Measurements on C13H10N4O5 (C2) at ambient pressure find a volume of 9.89 Å³/atom (120 K, diffraction).
Q: What does r2SCAN+D3(BJ) give for C13H10N4O5 in No. 5 (external pressure of 0.5 GPa)?
A: The atomic volume is 9.2 Å^3/atom.

Q: What does PBEsol give for BiInO2 in No. 15?
A: The atomic volume is 16.5 Å^3/atom.

Q: What does SOGGA11 give for Ni2CoNbSi5 in No. 44?
A: The atomic volume is 14.3 Å^3/atom.

Q: What does MACE-MPA-0 (machine-learned potential) give for TaCs2Br6 in No. 164?
A: The atomic volume is 38.2 Å^3/atom.

Task: estimate the optPBE-vdW result for SiBiSe3 in No. 148.
Answer: atomic volume 28.8 Å^3/atom

Task: estimate the PET-OMat-S+D3(BJ) (machine-learned potential) result for Ga3TeSe2 in No. 12.
Answer: atomic volume 26.4 Å^3/atom

Measurements on Y2O3 (Ia-3) find a volume of 15.07 Å³/atom (298 K, diffraction).
Task: estimate the PET-OMat-S+D3(BJ) (machine-learned potential) result for A-type yttrium oxide in No. 164.
Answer: atomic volume 13.5 Å^3/atom

Q: What does PBEsol give for SnCu5Si in No. 123 (under uniaxial strain of -1% in the [110] direction)?
A: The atomic volume is 13.7 Å^3/atom.

Q: What does r²SCAN give for Al5N3PAs in No. 160?
A: The atomic volume is 14.2 Å^3/atom.

Task: estimate the r²SCAN result for InGaFe in No. 47 (remark: doubtful).
Answer: atomic volume 18.0 Å^3/atom

Task: estimate the HSE06 result for Cu2ZnSiSSe3 in Cm (Cm order with 50% unlike pairs).
Answer: atomic volume 20.7 Å^3/atom

Q: What does r²SCAN give for BiIn5Au6 in No. 155 (under uniaxial strain of +3% in the [1-100] direction)?
A: The atomic volume is 23.0 Å^3/atom.

Experiment gives GaIr (Pm-3m) a volume of 13.55 Å³/atom (diffraction).
Task: estimate the PBEsol result for GaIr in No. 62.
Answer: atomic volume 14.6 Å^3/atom

Q: What does PBEsol give for nickel trialuminide in No. 47 (under biaxial strain of -2.4% in the (010) plane)?
A: The atomic volume is 13.5 Å^3/atom.

Q: What does rev-vdW-DF2 give for Ga2B2N3As in No. 156?
A: The atomic volume is 12.8 Å^3/atom.

Q: What does PBEsol give for Cu4P3S4 in No. 2?
A: The atomic volume is 17.8 Å^3/atom.

Task: estimate the r²SCAN result for Al5Cu2AgNi2 in No. 12 (under biaxial strain of +1.2% in the (010) plane).
Answer: atomic volume 14.2 Å^3/atom

Task: estimate the vdW-DF-cx result for KTlI2 in R-3m.
Answer: atomic volume 43.2 Å^3/atom

Task: estimate the PBEsol result for Ir3CuAl4 in P2/m.
Answer: atomic volume 13.5 Å^3/atom

Q: What does SevenNet-0 (machine-learned potential) give for Sb4Ta2O11 in No. 2?
A: The atomic volume is 15.4 Å^3/atom.

Q: What does r²SCAN give for indium(I) selenide in No. 58 (external pressure of 8 GPa)?
A: The atomic volume is 24.0 Å^3/atom.

Task: estimate the MACE-MPA-0 (machine-learned potential) result for ordered Si0.5Ge0.5 in No. 186.
Answer: atomic volume 21.8 Å^3/atom

Q: What does MACE-MPA-0 (machine-learned potential) give for Ag2SiTe3 in No. 44?
A: The atomic volume is 31.7 Å^3/atom.

Q: What does r2SCAN+D3(BJ) give for ZrHfSTeSe2 in No. 6 (under biaxial strain of -1.5% in the (100) plane)?
A: The atomic volume is 25.7 Å^3/atom.